Computed values

monoclinic Bi<sub>2</sub>InS<sub>4</sub>I (space group C2/m) / DFT (LDA) (remark: doubtful: it includes the strain energy of another functional's geometry) / heat of formation: -0.6 eV per atom
trigonal Ta<sub>2</sub>WVTe<sub>8</sub> (space group P3m1), +0.8% (0001) biaxial strain / rev-vdW-DF2 (remark: doubtful) / magnetization M: 0.1 Bohr magnetons per atom
rhombohedral CsRhS<sub>2</sub> (space group R3m) / DFT-PBEsol / Debye temperature from elastic constants: 302.6 K
monoclinic C<sub>8</sub>H<sub>8</sub>N<sub>2</sub>O<sub>2</sub> (space group C2/c) / HSE06+D3(BJ) / average volume per atom: 9 A^3/atom [measured: volume 9.38 Å³/atom (133 K, diffraction)]
Mn2Ga5 (space group P4/mbm), +3.6% biaxial strain in the (110) plane, other dimensions held / PBEsol+DMFT / maximum dynamically screened moment of a d shell in the paramagnetic state: 2.389 μ_B / highest instantaneous on-site magnetic moment of the d electrons: 2.892 μ_B
rhombohedral HfTi<sub>2</sub>Cr<sub>2</sub>N<sub>5</sub> (space group R3m), R3m ordered phase, 20% dissimilar pairs / hybrid DFT (HSE06) / maximum local spin moment: 2.504 μ_B
tetragonal Sr<sub>2</sub>CoH<sub>5</sub> (space group I4mm), lattice parameters set to Sr<sub>2</sub>IrH<sub>5</sub> values / DFT (r2SCAN) / average distance from each atom to its closest neighbor: 1.857 angstrom / average distance from the Co site to its 5 nearest neighbors: 1.588 angstrom
orthorhombic Y<sub>3</sub>NbO<sub>7</sub> (space group Pnma) / MACE-MPA-0+D3(BJ) (machine-learned potential) / lowest Γ-point phonon frequency excluding acoustic modes (imaginary reported as negative): 31.83 1/cm
trigonal Fe<sub>2</sub>Sn (space group P-3m1) / DFT-PBEsol / heat of formation: 0.1 eV per atom
In7N2PAs4 (space group Imm2) / GFN1-xTB (tight binding) / average volume per atom: 24 A^3/atom
ZrTa3C4 (space group C2/m), +0.8% uniaxial strain along [100] / DFT (r2SCAN) / longest Zr bond length in the first coordination shell: 2.312 angstrom / average lateral strain: -0.196 %
trigonal SrAlGeH (space group P3m1), -1% (10-10) biaxial strain / DFT (r2SCAN) (remark: without LO-TO splitting) / maximum zone-center phonon frequency (no LO-TO splitting): 1315 1/cm [measured: unstrained SrAlGeH (P3m1): highest zone-centre phonon 1250 cm⁻¹ (powder, infrared and inelastic neutron scattering)]